First-principles data

| Compound | Space group | Case | Functional | Computed electronic band gap [eV] | experiment |
|---|---|---|---|---|---|
| antifluorite lithium telluride | Fm-3m | +1.2% strain applied along the [111] axis | HSE06 | 3.74 | - |
| antifluorite lithium sulphide | Fm-3m | at 6 gigapascals | PBEsol | 3.10 | - |
| cubic boron arsenide | - | - | PBE+D3(BJ) | 1.17 | band gap 1.82 eV (cubic (zinc blende), single crystal, 300 K, UV-visible absorption) |
| MgBe2P2 | P-3m1 | - | WC | 0.64 | - |
| ordered Al0.5In0.5P | P-4m2 | - | PBE0 | 3.02 | Al0.5In0.5P (zincblende random alloy, F-43m): smallest direct gap 2.6 eV (film, low-temperature optical absorption) |
| AlBP2 | P3m1 | under biaxial strain of +1% in the (11-20) plane | LDA | 0.20 | - |
| AlB2-type niobium diboride | - | - | LDA+SOC | 0.00 | band gap 0 eV (a metal, no gap) |
| AuAg2Pd | P-6m2 | - | LDA | 0.00 | - |